The (110) surface of Hf2NiAg3 (space group P4mm) (7.2 Å film) was studied in AM05, where its net magnetic moment μ equals 0.00 μ_B/atom.

Within r2SCAN+D3(BJ), a sheet of NdBr3 (space group Cmcm) (1 layer) is found to have a net magnetic moment μ of 0.75 μ_B/atom.

Within DFT-PBEsol, the (11-20) surface of Co2Pd3Ni2 (space group R3m) (6.5 Å film) is found to have a net magnetic moment μ of 0.90 μ_B/atom.

Co3Ge2 (space group R-3m, #166) was studied in DFT (LDA), where its net magnetic moment μ equals 0.20 μ_B/atom.

CoPd2Ni5 (space group Immm, #71) was studied in DFT-r2SCAN, where its net magnetic moment μ equals 0.78 μ_B/atom.

CoGe(100) (space group Pnma, #62) (5.4 Å thick layer) was studied in DFT-r2SCAN (remark: doubtful: the cells may be in different spin or electronic states, so their differences needn't come from the stated change), where its net magnetic moment μ equals 0.72 μ_B/atom.

Within DFT-HSE06, Fe7Co2(10-10) (space group P-3m1, #164) (13.7 Å thick layer) is found to have a net magnetic moment μ of 2.61 μ_B/atom.

Co2Cu5 (space group R-3m, #166) was studied in DFT-r2SCAN, where its net magnetic moment μ equals 0.51 μ_B/atom.

Within DFT-r2SCAN, Rh4Co5 (space group I4/mmm, #139) is found to have a net magnetic moment μ of 1.51 μ_B/atom.

The (100) surface of YTi2Ga2 (space group I4/mmm) (4.0 Å film) was studied in DFT-HSE06, where its net magnetic moment μ equals 0.66 μ_B/atom.

Within DFT-PBEsol, U2Rh2In (space group P4/mbm, #127) is found to have a net magnetic moment μ of 0.51 μ_B/atom.

Cu3O2F2(010) (space group P21/c, #14) (9.0 Å thick layer) was studied in DFT-r2SCAN (remark: doubtful: two programs disagree under PBEsol), where its net magnetic moment μ equals 0.43 μ_B/atom.

Within DFT-PBEsol, ilmenite NiTiO3(11-20) (10.0 Å thick layer) (remark: not the ground state) is found to have a net magnetic moment μ of 0.40 μ_B/atom.

Fe5As (space group Cmmm) was studied in r2SCAN+SOC, where its net magnetic moment μ equals 2.09 μ_B/atom.

Within DFT-r2SCAN, the (010) surface of LiFeAl2O6 (space group C2/m) (4.2 Å film) (remark: not the ground state) is found to have a net magnetic moment μ of 0.30 μ_B/atom.

Within DFT-PBEsol, MnAg8Cu2 (space group C2/m, #12) is found to have a net magnetic moment μ of 0.37 μ_B/atom.

MnAl2Ga (space group P42/mnm, #136) was studied in vdW-DF2, where its net magnetic moment μ equals 0.25 μ_B/atom.

DyVO4 (space group I41/a) was studied in SCAN+rVV10, where its net magnetic moment μ equals 0.83 μ_B/atom.

Within r2SCAN+D3(BJ), V4AgS8(001) (space group I-4m2, #119) (9.6 Å thick layer) is found to have a net magnetic moment μ of 0.41 μ_B/atom.

Within SOGGA, Mn2FeNi(100) (space group I-4m2, #119) (5.2 Å thick layer) (remark: doubtful) is found to have a net magnetic moment μ of 0.97 μ_B/atom.

MgRuCoGe(110) (space group F-43m, #216) (6.3 Å thick layer) was studied in DFT-HSE06 (remark: doubtful: the cells may be in different spin or electronic states, so their differences needn't come from the stated change), where its net magnetic moment μ equals 0.37 μ_B/atom.

Within DFT-PBEsol, the (100) surface of Fe3Al2 (space group Fdd2) (6.4 Å film) (remark: doubtful: the cells may differ in a second way, such as a distortion that only some of them made, so their differences needn't come from the stated change) is found to have a net magnetic moment μ of 1.19 μ_B/atom.

Within DFT-PBEsol, rhombohedral V2O3(11-20) (7.2 Å thick layer) is found to have a net magnetic moment μ of 0.13 μ_B/atom.

Co8In(001) (space group I4/mmm, #139) (7.1 Å thick layer) was studied in DFT-PBEsol, where its net magnetic moment μ equals 1.45 μ_B/atom.

Ca2MnBiO6 (space group C2/m, #12) was studied in TASK, where its net magnetic moment μ equals 0.36 μ_B/atom.

A thin (100)-oriented layer of CoPt2Ni4 (thickness: approx. 8 Å, indexing: ordered cell, substitution: Au for outermost Pt) was studied in DFT-PBEsol, where its net magnetic moment μ equals 0.69 μ_B/atom.

Within DFT-r2SCAN, FeCoPtNi (space group I-4m2, #119) is found to have a net magnetic moment μ of 1.51 μ_B/atom. In experiments on FeCoPtNi (alloy, Fm-3m), the saturation moment per atom is 1.452 μB (50 K, isothermal magnetization).

Within optPBE-vdW, CrCo5Ga4 (space group P4/mmm) is found to have a net magnetic moment μ of 0.36 μ_B/atom.

The (11-20) surface of Ru2CoNi2Al3 (space group R3m) (6.1 Å film) was studied in DFT-r2SCAN, where its net magnetic moment μ equals 0.43 μ_B/atom.

SmOBr(100) (space group P4/nmm, #129) (3.9 Å thick layer) was studied in DFT-PBEsol, where its net magnetic moment μ equals 1.67 μ_B/atom.

NaNiO2(100) (space group Pmmn, #59) (5.6 Å thick layer) was studied in HSE12, where its net magnetic moment μ equals 0.50 μ_B/atom.

K2NaCrF6 (space group Fm-3m, #225) was studied in DFT-PBEsol, where its net magnetic moment μ equals 0.30 μ_B/atom.